Calculated properties

| Formula | Space group | System | Theory | Remark | Result | measured |
|---|---|---|---|---|---|---|
| rhombohedral CdZnSe₂ | R3m | - | HSE06@PBE | - | calculated largest gap near EF 1.688 eV; calculated electronic gap between occupied and empty levels 1.688 eV | CdZnSe2 (alloy, F-43m): band gap = 2.1 eV (experimental value quoted from Adachi's 2009 compilation) |
| tetragonal Ca₄In₂N | I4₁/amd | neutral nitrogen vacancy defect (v_{N}), 28-site supercell | LDA | - | average DOS within approximately ±0.4 eV of the Fermi level 0.358 states/eV per atom | - |
| orthorhombic FeCoPd₂(110) surface | Pmmm | film 6.6 angstroms in thickness | EAM (force field) | - | γ_surf 1.62 J m⁻² | - |
| MnP-type nickel monogermanide(100) surface | - | film 8.1 angstroms in thickness | PBEsol | doubtful: it includes the strain energy of another functional's geometry | γ_surf 2.05 J m⁻² | - |
| willemite-II Si3N4 | I-43d | C substituting for N, 1 in 16 | MACE-MPA-0 (machine-learned potential) | - | ΔE_sub 2.45 eV | - |
| LaB6 | Pm-3m | Sr substituting for La, 1 in 4 | LAK | - | average DOS within approximately ±0.4 eV of the Fermi level 0.113 states/eV per atom | - |
| rhombohedral BiSbSeTe₂ | R3m | nanosheet, 1L | PET-OMat-S+D3(BJ) (machine-learned potential) | - | cleavage energy 0.39 J m⁻² | - |
| orthorhombic K₂AuP | Cmcm | - | PBEsol | - | a-axis length 9.732 Å; unit-cell parameter b 7.357 Å; c-axis lattice parameter 6.109 Å; calculated density 4.649 g/cc; mean nearest-neighbour distance 2.834 Å; average distance between Au and its 2 nearest neighbours 2.390 Å | a = 9.787, b = 7.395, c = 6.168 Å (diffraction, on the paper's own axes) |
| TaC | I4/mmm | neutral O interstitial, under -1.6% of biaxial strain in the (001) plane, 32-atom cell, C-rich | PBE | - | formation enthalpy 2.86 eV | - |
| wurtz-stannite Li₂CdGeS₄ | - | - | PBE | - | CBM effective mass 0.28 m_0 | - |
| Zr3VN4 | P4/mmm | Pb substituting for V, 1 in 4 | LDA | doubtful: it includes the strain energy of another functional's geometry | ΔE_sub 4.40 eV | - |
| TiMoN2 | P-3m1 | (10-10) surface, 7.4 Å film | PBEsol | doubtful: it includes the strain energy of another functional's geometry | γ_surf 2.34 J m⁻² | - |
| hexagonal HfZr(112̄0) surface | P6̄m2 | film 4.8 angstroms in thickness | PBEsol | doubtful: it includes the strain energy of another functional's geometry | γ_surf 1.91 J m⁻² | - |
| GeI2 | R-3m | sheet, 1 layer | LDA | - | cleavage energy 0.14 J m⁻² | - |
| tetragonal RuFe₂Ni₃(110) surface | P4/mmm | film 7.1 angstroms in thickness | PBEsol | - | net spin moment 1.29 μB/atom | - |
| monoclinic sodium ferrite (NaFeO₂) | C2/m | cadmium at the iron position (Cd_{Fe}), 1 out of 8 | LDA | - | net magnetic moment of the simulation cell (spin only) 6 μB; largest atomic spin magnetic moment 3.976 μB | - |
| B2 NiAl | Pm-3m | (110) surface, 18.4 Å film | LDA | - | electron work function 4.86 eV | work function = 4.81 eV (CsCl structure (B2), (110) face, photoemission low-energy cutoff) |
| tetragonal CoNiSi₄ | P4/mmm | - | PBE | - | average DOS within approximately ±0.2 eV of the Fermi level 0.202 states/eV per atom | - |
| zirconium(IV) oxide (ZrO₂) | - | film with its surfaces parallel to the (010) planes, ca. 10 Å thick | PBE | - | ionization potential (IP) 7.01 eV | - |
| R8 germanium | - | substitutional carbon dopant (C_{Ge}) (site 1 of 2), 1 out of 32 | GFN1-xTB (tight binding) | - | average DOS within approximately ±0.4 eV of the Fermi level 0.174 states/eV per atom | - |
| orthorhombic VWCo₂Si₂ | Pmc2₁ | nickel at the cobalt position (Ni_{Co}) (12-fold site), with 12.5% nickel | PBEsol | - | average DOS within approximately ±0.4 eV of the Fermi level 0.703 states/eV per atom | - |
| ferroelectric sodium nitrite(010) surface | - | film 5.4 angstroms in thickness | r2SCAN | - | mean nearest-neighbour distance 1.518 Å; film thickness measured between the outermost atomic centers 4.812 Å; shortest interatomic distance 1.237 Å | - |
| Si | I-43m | Ga substituting for Si (site 2 of 4), 1 in 46 | PBE0 | - | calculated largest gap near EF 1.400 eV; calculated electronic gap between occupied and empty levels 0.926 eV; net magnetic moment of the simulation cell (spin only) 1 μB; largest atomic spin magnetic moment 0.110 μB | undoped Si (cubic, Fd-3m): band gap = 1.11 eV |
| cubic Cs₂KScH₆ | Fm3̄m | - | AM05 | - | mh* (harmonic average over directions) 1.121 m_0 | - |
| rhombohedral ZnAl | R3̄m | indium at the aluminum position (In_{Al}), 1 out of 16 | WC | - | average DOS within approximately ±0.4 eV of the Fermi level 0.319 states/eV per atom | - |
| monoclinic Ni₂Cu₃(001) surface | C2/m | film 12.1 angstroms in thickness | MEAM (force field) | - | γ_surf 1.82 J m⁻² | - |
| monoclinic Hf₄PtCd(100) surface | C2/m | film 17.3 angstroms in thickness | r2SCAN | doubtful: it includes the strain energy of another functional's geometry | γ_surf 2.70 J m⁻² | - |
| wurtzite lithium bromide | - | sodium at the lithium position (Na_{Li}), 1 out of 18 | r2SCAN | - | ΔE_sub 0.17 eV | - |
| GaAl2Sb3 | Imm2 | (100) surface, 6.5 Å film | revPBE+D3 | - | electron work function 4.61 eV | - |
| trigonal WSSe | P3̄m1 | nanosheet, 4L | PET-OMat-S+D3(BJ) (machine-learned potential) | - | cleavage energy 0.55 J m⁻² | - |
| trigonal Ga₆N₅P | P3m1 | oxygen at the nitrogen position (O_{N}) (site 2 of 5), 1 out of 15 | PBEsol | - | average DOS within approximately ±0.4 eV of the Fermi level 0.111 states/eV per atom | - |
| rock-salt NaCl | Fm3̄m | sulfur at the chlorine position (S_{Cl}), 1 out of 16 | PBE | - | calculated largest gap near EF 3.911 eV; calculated electronic gap between occupied and empty levels 0.000 eV | undoped NaCl (Fm-3m): band gap = 8.5 eV |